Computed values

According to DFT (PBEsol), TiSrO3(100) (space group P21/m) (5.4 Å film) has an ionization potential of 5.06 eV. In experiments on TiSrO3 (cubic perovskite, Pm-3m), the ionisation energy is 7.5 eV ((001) face, photoelectron spectroscopy).
At the HSE06 hybrid DFT level, Cr2W(10-10) (space group P63/mmc) (4.1 Å film) shows a theoretical band gap of 0.00 eV.
At the LAK level, Ni2PdPtSi2Ge2 (space group Pm) (remark: doubtful: it includes the strain energy of another functional's geometry) shows a formation energy of -0.30 eV per atom.
At the DFT (PBEsol) level, NbZr4C5 (space group R-3m) shows a density of states within about 0.4 eV of the Fermi level of 0.237 states/eV per atom.
According to DFT (PBEsol), K3BP2(110) (space group C2/c) (18.5 Å film) has a surface energy of 0.25 J/m².
According to r2SCAN meta-GGA, the (010) surface of K2AuCoO4 (space group Amm2) (11.1 Å film) has a net magnetic moment of 0.25 μB per atom.
At the rMS-RPBEl level, Ca2Y4Ag3 (space group Amm2) shows a density of states within about 0.4 eV of the Fermi level of 0.927 states/eV per atom.
According to r2SCAN meta-GGA, the neutral point defect Ag_{Zr} in ZrAg2RbCsTe4 (space group P2) (36-atom cell) has a net spin moment of the cell of 2.996 μB and a largest spin moment on one atom of 0.355 μB.
According to r2SCAN meta-GGA, Hg2Au5Pd2 (space group C2/m) has a formation energy of -0.05 eV per atom.
According to MACE-MPA-0 (machine-learned potential), Sc6Ru4Ir (space group Imm2) has a formation energy of -0.59 eV per atom.
At the DFT (PBEsol) level, SnHgAg2S3Te (space group Cm) shows a shear modulus (Hill average) of 14.25 GPa, a Young's modulus (Hill average) of 39.09 GPa, a Poisson's ratio (Hill average) of 0.372, a longitudinal speed of sound in a polycrystal of 3.381 km/s, a transverse speed of sound in a polycrystal of 1.527 km/s and an elastic Debye temperature of 173.6 K.
At the mBEEF level, NbTa2P(010) (space group Cmcm) (9.6 Å film) shows a density of states within about 0.2 eV of the Fermi level of 0.788 states/eV per atom.
At the DFT (PBEsol) level, NiCsBr3 (space group P63/mmc) shows a largest spin moment on one atom of 1.370 μB.
According to HISS, the point defect N_{O} in RuSrBa2O6 (space group R-3) (1 in 24) (remark: not the ground state) has a net spin moment of the cell of 7 μB and a largest spin moment on one atom of 1.303 μB.
At the HISS level, the (10-10) surface of Ta4Nb5 (space group P-3m1) (4.0 Å film) shows a work function of 3.90 eV.
At the DFT (PBEsol) level, Al2Ni3Co2(110) (space group C2/m) (9.8 Å film) shows a mean distance to the nearest neighbour of 2.367 Å, a distance between the film's outermost nuclei of 8.836 Å and a shortest distance between two atoms of 2.290 Å.
At the r2SCAN+rVV10 level, the point defect Pt_{Hg} in cinnabar-type HgSe (space group P3221) (1 in 12) shows a substitution energy of 0.92 eV.
At the PET-MAD-S 1.6 (machine-learned potential) level, Al2AuBaGe (space group I4mm) shows a bulk modulus of 65 GPa.
According to HSEsol, ordered Ba1.75Sr0.25GeAs2 (space group P1) has a median energy of the optical transitions of 3.633 eV.
At the SevenNet-0 (machine-learned potential) level, Pd6Ca2As3 (space group P-62m) shows a lowest optical phonon at the zone centre (negative if imaginary) of 52.48 cm⁻¹.
At the SevenNet-l3i5 (machine-learned potential) level, the neutral point defect v_{Ta} in ordered Ta0.5Nb0.5W (space group Pmmm) (32-atom cell, from the pure elements) shows a formation energy of 2.62 eV.
According to DFT-LDA, a two-dimensional crystal of SnWS4 (space group Cm) (3 layers) has a density of states within about 0.2 eV of the Fermi level of 0.342 states/eV per atom.
At the GAM level, the point defect Hg_{Zn} (next to 2 Ge and 1 Zn) in Zn3La2Ge (space group Pmm2) (1 in 12) (remark: doubtful: it includes the strain energy of another functional's geometry) shows a substitution energy of 0.48 eV.
According to HISS+SOC, the (010) surface of InAl2Sb3 (space group Cc) (13.3 Å film) has an electron affinity of 3.88 eV.
At the BLYP level, the point defect Co_{Mo} in Cr3Si-type AlMo3 (4.17% Co) shows a density of states within about 0.4 eV of the Fermi level of 0.556 states/eV per atom.
At the HSE06 hybrid DFT level, ordered Mg0.25Cd0.75S0.25Te0.75(11-20) (space group R3m) (8.9 Å film) shows a theoretical band gap of 2.45 eV.
At the r2SCAN+rVV10 level, Ga substituting for Fe in MnFe2Ni2 (space group R-3m) (1 in 14) shows a density of states within about 0.4 eV of the Fermi level of 0.746 states/eV per atom, a spin polarisation near the Fermi level of -56.84 %, a net spin moment of the cell of 73.44 μB and a largest spin moment on one atom of 3.675 μB.
According to PET-OMAD-S (machine-learned potential), Nb2WMo4 (space group Fmm2) (remark: without LO-TO splitting) has a highest zone-center phonon frequency of 247 cm⁻¹.
At the DFT-LDA level, the neutral point defect v_{Sb} in PdTi6Sb2 (space group P31m) (27-atom cell) shows a density of states within about 0.4 eV of the Fermi level of 1.198 states/eV per atom.
According to DFT (PBEsol), Hg3AgSbO6 (space group R-3c) has a bulk modulus of 56 GPa.
At the DFT (PBEsol) level, ordered Zr0.5Ti0.5As (space group P63mc) shows a formation energy of -1.10 eV per atom.
At the HSE06@PBE level, alpha-ReCsO4(001) (14.7 Å film) shows an ionization potential of 8.52 eV.